Calculated properties

rev-vdW-DF2 predicts that a free-standing 2D crystal of hexagonal WS2 (P6_3/mmc, no. 194) (1 layer) has a conduction band minimum below the vacuum level of 3.99 eV. As measured, WS2 (R3m) has an electron affinity of 3.62 eV (film, 1 layer, inverse photoemission with UPS). GGA-PBE gives the (100) surface of SrSbBr (Fdd2) (3.7 Å film) (remark: doubtful: the cells may differ in a second way, such as a distortion that only some of them made, so their differences needn't come from the stated change) a conduction band minimum below the vacuum level of 2.97 eV. GGA-PBE predicts that the (11-20) surface of MgCdZnO3 (P3m1) (5.0 Å film) has a conduction band minimum below the vacuum level of 4.09 eV. GGA-PBEsol predicts that a (1 1 0)-oriented surface of tetragonal SnSe2 (I-42d, no. 122) (8.2 Å film) has a conduction band minimum below the vacuum level of 4.81 eV. Measurements on SnSe2 (P-3m1) find an electron affinity of 5.18 eV (n-type).